Task: estimate the M08-HX result for ordered Cd0.5Zn0.5Se0.75Te0.25 (space group Pm, #6) (+2.25% shear deformation between [001] and [010]).
Answer: calculated Eg (direct) 4.152 eV

Task: estimate the DFT (PBEsol) result for MnVCo6Al4 (space group I4/mmm).
Answer: average volume per atom 11 Å³ per atom

Task: estimate the r2SCAN meta-GGA result for CsHS (space group P21/m, #11) (fixed RbHS cell).
Answer: ε(0) 6

Task: estimate the HSE06 hybrid DFT result for Ca2Ge (space group Fm-3m) (-0.75% biaxial strain in the (001) plane).
Answer: calculated Eg 1.0 eV

Q: What does PET-MAD-S 1.6+D3(BJ) (machine-learned potential) give for SnCu2Br6 (space group R-3, #148) (at a pressure of 2 GPa)?
A: The average volume per atom is 25 Å³ per atom.

Q: What does HSE06 hybrid DFT give for CdAgCa2 (space group Fm-3m, #225)?
A: The electronic DOS in a window of about ±0.2 eV centered on the Fermi energy is 0.771 states/eV per atom, the average band velocity magnitude at EF is 6.652 10⁵ m/s, the modulus of rigidity (Hill average) is 15.57 GPa, the E_VRH is 40.35 GPa, the elastic stiffness c11 is 47.07 GPa and the elastic stiffness c12 is 25.84 GPa.

Task: estimate the DFT (PBEsol) result for Al6GaBN8 (space group P-4m2, #115) ((001) biaxial strain, ε = +2%).
Answer: strain-induced change in total energy 7.029 meV/atom and average in-plane stress (tensile positive) 5.599 GPa

Q: What does OFR2 give for GeSi11C2 (space group R3m) (-2.4% uniaxial strain along [0001])?
A: The electronic DOS in a window of about ±0.4 eV centered on the Fermi energy is 0.085 states/eV per atom.

Task: estimate the PET-OMat-S (machine-learned potential) result for BaSrNI (space group P-6m2, #187).
Answer: ΔHf -1.1 eV per atom

Task: estimate the HSE06 hybrid DFT result for V6AlSn (space group Amm2) (remark: doubtful: it includes the strain energy of another functional's geometry).
Answer: ΔHf -0.2 eV per atom

Task: estimate the DFT (PBEsol) result for TaNiP2 (space group P63/mmc, #194).
Answer: average volume per atom 14 Å³ per atom

In the lab, Se (P3121) shows a smallest direct gap of 1.95 eV (at an unstated temperature).
Q: What does HSE12 give for trigonal Se?
A: The calculated Eg (direct) is 2.058 eV.

Q: What does SCAN give for Mo4TiSc (space group F-43m, #216) (fixed ScHfMo4 cell)?
A: The electronic DOS in a window of about ±0.2 eV centered on the Fermi energy is 0.791 states/eV per atom.

Q: What does DFT (PBEsol) give for InAl4N5 (space group I-4)?
A: The bulk elastic modulus is 186 GPa.

Task: estimate the r2SCAN meta-GGA result for AuSrSi (space group P63/mmc, #194).
Answer: average volume per atom 25 Å³ per atom

Q: What does PET-OMat-S (machine-learned potential) give for PdCo3Si4 (space group R3, #146)?
A: The ΔHf is -0.5 eV per atom.

Task: estimate the HLE17 result for CuIr2Y2 (space group Immm, #71) (-3% uniaxial deformation along [010]).
Answer: electronic DOS in a window of about ±0.2 eV centered on the Fermi energy 0.542 states/eV per atom

Q: What does HSE06 hybrid DFT give for InLiGe2O6 (space group R3, #146)?
A: The calculated Eg is 3.7 eV.

Task: estimate the r2SCAN meta-GGA result for TlPF6 (space group R-3m, #166).
Answer: ε(0) 8

Experiment gives BaLiSb (P63/mmc) a volume of 31.22 Å³/atom (293 K, diffraction).
Q: What does PET-MAD-S 1.6 (machine-learned potential) give for BaLiSb (space group P63/mmc, #194)?
A: The average volume per atom is 32 Å³ per atom.

Q: What does PBE0 give for AlIn5As6 (space group R3, #146)?
A: The calculated Eg is 1.4 eV.

Task: estimate the PET-MAD-S 1.6+D3(BJ) (machine-learned potential) result for K4FrBr5 (space group Immm, #71).
Answer: lowest zone-centre optic mode frequency (negative when imaginary) 23.32 1/cm

Q: What does SevenNet-l3i5 (machine-learned potential) give for Ru2CuAl3 (space group P4/mmm)?
A: The lowest zone-centre optic mode frequency (negative when imaginary) is 89.90 1/cm.

When NbScO4 (P2/c) is measured, the band gap is 4.8 eV (monoclinic wolframite-type, powder, UV-vis diffuse reflectance).
Q: What does WC give for wolframite-type NbScO4?
A: The calculated Eg (direct) is 3.489 eV.

Task: estimate the HSE06+D3(BJ) result for Y2N (space group R-3m).
Answer: calculated Eg 0.0 eV

Q: What does MACE-MPA-0 (machine-learned potential) give for InVO2 (space group R-3m, #166)?
A: The modulus of rigidity (Hill average) is 53.72 GPa, the E_VRH is 140.6 GPa, the elastic stiffness c11 is 188.9 GPa, the elastic stiffness c12 is 100.9 GPa, the elastic stiffness c13 is 47.47 GPa and the elastic stiffness c33 is 348.3 GPa.

Task: estimate the HSE12s result for Y4Zr4PbSb3 (space group I4mm).
Answer: calculated Eg 0.0 eV

Task: estimate the B3LYP result for SnCdPb2Se4 (space group R-3m, #166).
Answer: calculated Eg (direct) 1.054 eV

Q: What does DFT (PBEsol) give for Y2InCu3O6 (space group C2/m)?
A: The bulk elastic modulus is 128 GPa.

Task: estimate the SCAN result for ZrNi2Si2 (space group Fmmm).
Answer: electronic DOS in a window of about ±0.4 eV centered on the Fermi energy 0.553 states/eV per atom

Task: estimate the PET-MAD-S 1.6 (machine-learned potential) result for AgLaCa2F8 (space group I4/mmm, #139).
Answer: bulk elastic modulus 78 GPa

Task: estimate the DFT (PBEsol) result for CaSrPBr (space group R3m, #160).
Answer: bulk elastic modulus 35 GPa